Calculated properties

Compound; Symmetry; Case; Functional; Remark; Result; measured
Rb2KMnF6; I4/m; S substituting for F (4-fold site), 1 in 18; DD-RSH-CAM; -; "computed widest gap near the Fermi level 4.685 eV; computed gap between filled and empty levels 4.685 eV; net spin moment of the cell 11 μB; largest spin moment on one atom 3.848 μB"; -
Cu2O2Sr; #141; P dopant on an O site, sublattice concentration 1/20; RS-DDH; -; "computed widest gap near the Fermi level 1.437 eV; computed gap between filled and empty levels 1.413 eV; net spin moment of the cell 1 μB; largest spin moment on one atom 0.214 μB"; undoped Cu2O2Sr (I41/amd): band gap = 3.3 eV
Ga2In3N5; #160; S dopant on a N site (site 3 of 5), 6.67% S-doped; hybrid DFT (HSE06); -; "computed widest gap near the Fermi level 0.807 eV; computed gap between filled and empty levels 0.000 eV"; -
Br3SnTl; #161; Mg dopant on a Tl site, sublattice concentration 1/6; DFT (LDA); -; "computed widest gap near the Fermi level 1.305 eV; computed gap between filled and empty levels 0.000 eV"; -
tetragonal P2Zn3; -; Te dopant on a P site (site 1 of 3), sublattice concentration 1/16; hybrid DFT (HSE06); -; "computed widest gap near the Fermi level 1.113 eV; computed gap between filled and empty levels 0.000 eV"; undoped P2Zn3 (P42/nmc): band gap = 1.5 eV
zinc-blende AlN; -; -; PBEsol+U; -; "computed widest gap near the Fermi level 3.180 eV; computed gap between filled and empty levels 3.180 eV"; band gap = 5.34 eV (zinc blende, indirect)
delafossite CuInO2; R-3m; Au substituting for Cu, 1 in 7; hybrid DFT (HSE06); -; "computed widest gap near the Fermi level 1.609 eV; computed gap between filled and empty levels 1.609 eV"; -
HfMoO10V2; #31; -; TASK; -; "computed widest gap near the Fermi level 2.744 eV; computed gap between filled and empty levels 2.744 eV"; -
As3Ga4P; #115; neutral Ga-on-As antisite (site 2 of 2), supercell of 32 atoms; DFT (r2SCAN); -; "computed widest gap near the Fermi level 0.704 eV; computed gap between filled and empty levels 0.000 eV"; As3Ga4P (alloy, F-43m): band gap = 1.72 eV (film, photoluminescence)
Rb2PdH4; P42/mnm; Au substituting for Pd, 1 in 8; DFT (r2SCAN); -; "computed widest gap near the Fermi level 2.947 eV; computed gap between filled and empty levels 0.136 eV"; -
AlB2N3; -; two-dimensional crystal; HISS; -; "computed widest gap near the Fermi level 5.401 eV; computed gap between filled and empty levels 5.401 eV"; -
S3SeSnZr; #12; In dopant on a Sn site (next to 4 S and 2 Se), sublattice concentration 1/4; hybrid DFT (HSE06); -; "computed widest gap near the Fermi level 0.876 eV; computed gap between filled and empty levels 0.000 eV"; -
MgO8Ta2Zr; #3; P dopant on an O site (site 2 of 4), sublattice concentration 1/16; hybrid DFT (HSE06); -; "computed widest gap near the Fermi level 1.475 eV; computed gap between filled and empty levels 1.475 eV; net spin moment of the cell 1 μB"; -
CaTi2O4-type Al2MgO4; -; Cd dopant on a Mg site, sublattice concentration 1/6; DFT (LDA); -; "computed widest gap near the Fermi level 4.263 eV; computed gap between filled and empty levels 4.263 eV"; -
Ga3InS2Se2; #164; -; HSE06+D3(BJ); -; "computed widest gap near the Fermi level 1.883 eV; computed gap between filled and empty levels 1.883 eV"; -
BaO7Te2Zn; #40; I dopant on a Te site (6-fold site), sublattice concentration 1/8; LMBJ; -; "computed widest gap near the Fermi level 1.754 eV; computed gap between filled and empty levels 1.148 eV"; -
AgC4N3; #46; -; revTPSS; -; "computed widest gap near the Fermi level 3.529 eV; computed gap between filled and empty levels 3.529 eV"; -
As3Be2PSi2; #5; -; hybrid DFT (HSE06); -; "computed widest gap near the Fermi level 1.625 eV; computed gap between filled and empty levels 1.625 eV"; -
CuMg2O6Te; #1; neutral vacant Mg site (6-fold site), supercell of 30 atoms; PBEsol0; doubtful; "computed widest gap near the Fermi level 1.752 eV; net spin moment of the cell 3 μB"; -
Li2O6TeTi; #146; Mn dopant on a Li site (3-fold site), sublattice concentration 1/8; hybrid DFT (HSE06); doubtful: the moment doesn't fit the electron count, so bands are partly filled on this k-mesh; "computed widest gap near the Fermi level 2.275 eV; computed gap between filled and empty levels 0.000 eV; net spin moment of the cell 4.75 μB; largest spin moment on one atom 4.540 μB"; undoped Li2O6TeTi (Pnn2): band gap = 3.67 eV
ScOF; P41212; Cl substituting for O, 25% Cl; DD-r²SCANH; -; "computed widest gap near the Fermi level 5.552 eV; net spin moment of the cell 1 μB; largest spin moment on one atom 0.213 μB"; -
SnZnSSe; -; sheet; HSE12s; -; "computed widest gap near the Fermi level 2.475 eV; computed gap between filled and empty levels 2.475 eV"; -
GaAl5N5P; R3; O substituting for N (site 2 of 3), 1 in 10; DFT (r2SCAN); -; "computed widest gap near the Fermi level 1.171 eV; computed gap between filled and empty levels 0.801 eV"; -
CaO6Ta2; #12; neutral Ta-on-Ca antisite, supercell of 36 atoms; hybrid DFT (HSE06); -; "computed widest gap near the Fermi level 5.365 eV; computed gap between filled and empty levels 0.000 eV"; undoped CaO6Ta2 (phase not stated): band gap = 4.0 eV
BeO; P42/mnm; Si substituting for Be, 1 in 16; DFT (r2SCAN); -; "computed widest gap near the Fermi level 3.694 eV; computed gap between filled and empty levels 3.694 eV"; undoped BeO (P63mc): band gap = 10.5 eV
cubic perovskite O3SrTi; -; Ce dopant on a Sr site, 12.5% Ce-doped; hybrid DFT (HSE06); doubtful; "computed widest gap near the Fermi level 2.229 eV; net spin moment of the cell 1.948 μB"; undoped O3SrTi (Pm-3m): band gap = 3.2 eV (298 K)
GeS2; #137; Bi dopant on a Ge site, sublattice concentration 1/8; HSE06+D3(BJ); -; "computed widest gap near the Fermi level 1.191 eV; computed gap between filled and empty levels 0.000 eV"; undoped GeS2 (amorphous, glass): optical gap = 3.2 eV (approximate)
AlIn3Sb4; #8; -; hybrid DFT (HSE06); -; "computed widest gap near the Fermi level 0.738 eV; computed gap between filled and empty levels 0.738 eV"; -
Al6NP4As; Pm; Te substituting for P (site 4 of 4), 1 in 8; hybrid DFT (HSE06); -; "computed widest gap near the Fermi level 0.513 eV; computed gap between filled and empty levels 0.000 eV"; -
Bi3STe2; #164; Au dopant on a Bi site (next to 3 S), sublattice concentration 1/18; r²SCAN+rVV10; -; "computed widest gap near the Fermi level 0.249 eV; computed gap between filled and empty levels 0.000 eV"; -
Cd3Zn5Te8; P1; -; hybrid DFT (HSE06); -; "computed widest gap near the Fermi level 1.771 eV; computed gap between filled and empty levels 1.771 eV"; -
La2CuSbS5; Ima2; P substituting for Sb, 1 in 4; hybrid DFT (HSE06); -; "computed widest gap near the Fermi level 2.409 eV; computed gap between filled and empty levels 2.409 eV"; undoped La2CuSbS5 (Ima2): band gap = 2.06 eV